compound & symmetry & functional & volume [Å³ per atom] & experiment \\
\hline
chalcopyrite lithium gallium telluride & - & revPBE & 32 & - \\
Heusler Mn$_{2}$VAl & No. 225 & MACE-MPA-0 (a learned potential that was trained on PBE), at its own relaxed structure and not DFT's & 12 & - \\
Ba$_{3}$InS$_{4}$Cl & No. 140 & AM05 & 28 & volume = 27.93 Å³/atom (296 K, diffraction) \\
pseudo-hollandite TlCr$_{5}$Se$_{8}$ & - & HSEsol & 21 & volume = 20.76 Å³/atom (diffraction) \\
YB$_{6}$ (yttrium hexaboride) & No. 221 & optB86b-vdW & 10 & - \\
LiClO4 & Pnma & PBE0 & 12 & volume = 11.91 Å³/atom (173 K, diffraction) \\
tetragonal lanthanum dicarbide & No. 139 & r2SCAN+rVV10 & 17 & volume = 16.95 Å³/atom (diffraction) \\
Zr$_{5}$Sn$_{3}$ & No. 193 & r²SCAN & 23 & - \\
monoclinic B12 H10 O24 Zn1 & P2$_1$/c & BLYP & 10 & volume = 8.94 Å³/atom (296 K, diffraction) \\
ScOs2 & P63/mmc & revPBE+D3 & 16 & - \\
xenotime YPO4 & I41/amd & PBE0 & 12 & volume = 11.87 Å³/atom (diffraction) \\
zircon-type ytterbium orthophosphate & - & GGA-PBE & 12 & volume = 11.52 Å³/atom (diffraction) \\
lacunar spinel GaV$_{4}$Se$_{8}$ & No. 216 & PBE+U & 22 & volume = 20.02 Å³/atom (diffraction) \\
perovskite gadolinium scandate & - & HSEsol & 12 & volume = 12.47 Å³/atom (diffraction) \\
Ce$_{3}$Pd$_{3}$Bi$_{4}$ & No. 220 & r2SCAN+rVV10 & 25 & - \\
Na$_{2}$CdSnS$_{4}$ & No. 5 & r2SCAN+D3 & 26 & - \\